Calculated properties

DFT-HSE06 gives TaNb4Mo (Cmmm) (-1% uniaxial strain parallel to [100]) an electronic DOS in a window of about ±0.2 eV centered on the Fermi energy of 0.955 states/eV per atom, a strain energy of 1.166 meV per atom and an applied uniaxial stress (σ > 0 for tension) of -2.133 GPa.

WC predicts that MgAgAs-type ScAuSn (remark: doubtful: the gap is so narrow that the bands may be crossed or inverted) has a calculated electronic band gap of 0.12 eV.

PET-OMat-S+D3(BJ) (machine-learned potential) predicts that ZrSn2S3Se3 (P3m1) (under biaxial strain of +0.5% in the (0001) plane) has a strain energy of 0.500 meV per atom and an average of the two in-plane principal stresses (tension taken as positive) of 0.656 GPa.

r2SCAN+SOC gives Hg2PbSSe2 (P3m1) a calculated smallest direct gap of 0.162 eV.

rVV10 predicts that Sn3Se4Te2 (P3m1) has a frequency of the lowest Γ-point optical mode (negative values denote imaginary frequencies) of 17.42 cm^-1.

DFT-PBEsol gives B5PAs3Sb (R3m) a static k value of 10.4.

PET-OMAD-S (machine-learned potential) predicts that Pb2STe (R-3m) (remark: without LO-TO splitting) has a highest Γ-point phonon frequency of 208 cm^-1.

DFT-r2SCAN predicts that LiGa3As2Te2 (P-4m2) has a frequency of the lowest Γ-point optical mode (negative values denote imaginary frequencies) of 43.92 cm^-1.

N12 predicts that BaLa2Zn3 (P4/mmm) has an electronic DOS in a window of about ±0.2 eV centered on the Fermi energy of 0.939 states/eV per atom.

vdW-DF gives Pb3Cd2S3Te2 (R3m) a calculated electronic band gap of 0.66 eV.

LMBJ predicts that MgCdZnSe3 (R3m) has a CBM effective mass of 0.22 m_0.

DFT-PBEsol predicts that scandium(III) sulfide (C2/c) has an average volume per atom of 20.5 A^3/atom.

HSE12 predicts that MnCr2S4 (P-1) has a net spin moment of 0.00 μB per atom. Experimentally, MnCr2S4 (Fd-3m) has a saturation moment per atom of 0.1857 μB (powder, 4.2 K, magnetisation).

MACE-MPA-0 (machine-learned potential) gives TiCo3Ga4 (P4/mmm) a modulus of rigidity (Hill average) of 71.94 GPa, an E_VRH of 186.9 GPa, an elastic constant C11 of 206.9 GPa, an elastic constant C12 of 123.0 GPa, an elastic constant C13 of 126.4 GPa and an elastic constant C33 of 230.6 GPa.

BLYP predicts that WPtAg (P4/nmm) has an enthalpy of formation of -0.13 eV atom⁻¹.

DFT-HSE06 predicts that MnAuNi (I4mm) (remark: not the ground state) has a calculated electronic band gap of 0.00 eV.

DFT-HSE06 gives CaCuTeF (P4/nmm) (under biaxial strain of +0.75% in the (001) plane) a frequency of the lowest Γ-point optical mode (negative values denote imaginary frequencies) of 49.25 cm^-1.

DFT-PBEsol predicts that SrScIr4 (F-43m) has an average volume per atom of 17.5 A^3/atom.

DFT-PBEsol predicts that HfZr3Ag2 (P4mm) has an enthalpy of formation of -0.13 eV atom⁻¹.

DFT-PBEsol gives BaCdO2 (R-3m) (remark: without LO-TO splitting) a highest Γ-point phonon frequency of 408 cm^-1.

DFT-HSE06 gives Ga3Al2As3P2 (Cm) (applied [001]–[010] shear of +2.25%) a frequency of the lowest Γ-point optical mode (negative values denote imaginary frequencies) of 74.67 cm^-1.

DFT-r2SCAN gives WCu (Pmmn) a crystal density of 14.70 g/cc, an average nearest-neighbor distance of 2.605 Å, a unit-cell parameter a of 2.605 Å, a lattice parameter b of 3.930 Å, a lattice parameter c of 5.459 Å and a W-site bond length averaged over the 12 nearest neighbours of 2.726 Å.

DFT (LDA) predicts that ZrPd3 (I4/mmm) has an electronic DOS in a window of about ±0.2 eV centered on the Fermi energy of 0.388 states/eV per atom and an average electron speed at the Fermi level of 4.805 10⁵ m/s.

DFT-PBEsol gives YCuP (P-6m2) a bulk modulus B of 121 GPa.

DD-RSH-CAM gives CsAuS (Cmcm) a calculated electronic band gap of 3.56 eV.

DFT-PBEsol predicts that Cs4Ca4SbPAs2 (I4mm) has an average ε_∞ of 6.250, a directionally averaged long-wavelength refractive index of 2.500 and a birefringence (n_e − n_o) of -0.056.

DD-r2SCANH predicts that LiZnSb (F-43m) has a calculated smallest direct gap of 1.535 eV.

MACE-MPA-0 (machine-learned potential) gives Sc3ZnAl2 (P4/mmm) (under biaxial strain of +3% in the (110) plane) a frequency of the lowest Γ-point optical mode (negative values denote imaginary frequencies) of 97.56 cm^-1.

MACE-MPA-0 (machine-learned potential) gives ScIrSn (F-43m) (remark: without LO-TO splitting) a highest Γ-point phonon frequency of 154 cm^-1.

HSE06+D3 gives PNO2F6 (Cmmm) (at 2 GPa) a calculated electronic band gap of 5.50 eV.

DFT-r2SCAN predicts that manganese disilicide (P6_222) has an average volume per atom of 11.5 A^3/atom.

DFT-PBEsol predicts that Sr2Ir (Fm-3m) has an enthalpy of formation of -0.02 eV atom⁻¹.